First-principles data

r2SCAN run on UNi2Si2 (I4/mmm) finished: maximum on-site magnetic moment = 2.13 μ_B, magnetization = 0.00 T, magnitude of the spin polarisation P at the Fermi energy = 0.00 %, energetic preference for ferromagnetism over the lowest-lying alternative ordering = -102 meV per magnetic atom
HSE06 run on orthorhombic Ag₂SiO₃ (P2₁2₁2₁) finished: computed Eg (direct) = 2.02 eV
HSE06 run on monoclinic CaNb₄O₈ (Cm) finished: computed energy gap = 0.00 eV
r2SCAN run on hexagonal Y₅Sb₃(11-22) surface (P6₃/mcm) finished: work function Φ = 3.15 eV
r2SCAN run on cubic Y₃InO₆ (Ia-3) finished: magnetic moment = 0.00 μ_B/atom
r2SCAN+rVV10 run on trigonal Cd₂TeS(11-20) surface (P3m1) finished: specific surface energy = 0.31 J m⁻²
r2SCAN run on monoclinic Ta₃W₆Mo (P2₁/m) finished: Wulff shape elongation = 1, equilibrium crystal shape (ECS) flatness = 1.01, ⟨γ⟩_Wulff = 3.381 J m⁻², formation energy ΔEf for a 5 nm crystallite = 0.342 eV atom⁻¹, sphericity of the Wulff shape = 0.94
r2SCAN run on antiperovskite Ca₃SnO(100) surface (remark: on (100), N next to Ca, H to O) finished: energy barrier for NH₃ dissociation from the molecularly adsorbed state (r²SCAN) = 0.28 eV, transition-state energy ETS for dissociative adsorption of NH₃ (r²SCAN) = -0.564 eV, dissociative chemisorption energy of NH₃ with fragments on neighbouring sites at the r²SCAN level = -1.01 eV
r2SCAN+rVV10 run on rhombohedral Cu₄Sn₇S₁₆ (R-3m) finished: D_calc = 4.67 g/cc, energy relative to the most stable decomposition products = 5 meV per atom, E_coh = 3.82 eV atom⁻¹; vs expt.: density 4.697 g/cm³ (trigonal, single crystal, calculated from X-ray cell)
r2SCAN+rVV10 run on ZrW2O8 (P213) finished: electron effective mass = 3.16 m₀
r2SCAN run on Nb5Al2C3 (R-3m) finished: shear modulus of elasticity = 134 GPa, elastic modulus = 330 GPa
r2SCAN+U run on orthorhombic Sr₂MoO₄ (Cmce) finished: atomic volume = 14.5 Å³/atom
r2SCAN+rVV10 run on orthorhombic Zr₃O₃N₂(110) surface (Cmcm) finished: IP = 5.58 eV
r2SCAN run on HfGeO4 (I41/amd), no spin finished: atomic volume = 11.6 Å³/atom; vs expt.: HfGeO4 (I41/a): volume 10.34 Å³/atom (diffraction)
r2SCAN run on trigonal Sc₃Cu₂Ga(11-20) surface (P-3m1) (remark: on (11−20), with the saddle 1.13 eV below the gas) finished: energy barrier for dissociating gaseous H₂O on the surface (r²SCAN) = 0.00 eV
r2SCAN run on hexagonal Ir₂B₃(20-21) surface (P6₃/mmc) finished: specific surface energy = 1.88 J m⁻²
r2SCAN+rVV10 run on orthorhombic La₂SnAs (Cmcm) finished: D_calc = 6.35 g/cc, energy relative to the most stable decomposition products = 20 meV per atom, E_coh = 5.11 eV atom⁻¹, N(EF) = 0.50 per eV per atom
r2SCAN run on orthorhombic NaV₃O₇ (Pmmn) finished: atomic volume = 12.5 Å³/atom
BEEF-vdW run on TaW (Fd-3m) finished: formation energy from the elements = -0.07 eV atom⁻¹
r2SCAN run on monoclinic Mn₃Ga₄(101) surface (C2/m) finished: specific surface energy = 1.14 J m⁻²
r2SCAN run on monoclinic Ca₄Pd₄Si₃ (C2/c) finished: magnetic moment = 0.00 μ_B/atom
band alignment in G0W0 (on r2SCAN's bands) run on HgGa2Se2 (R-3m), (0001) surface finished: G0W0 ionization potential = 6.33 eV, one-shot GW electron affinity at the most stable facet = 4.23 eV
r2SCAN run on monoclinic Mg₂Al₂Ti₅O₁₅ (C2/m) finished: atomic volume = 10.4 Å³/atom
r2SCAN+rVV10 run on galenobismutite (PbBi₂S₄), (100) surface plane finished: IP = 5.34 eV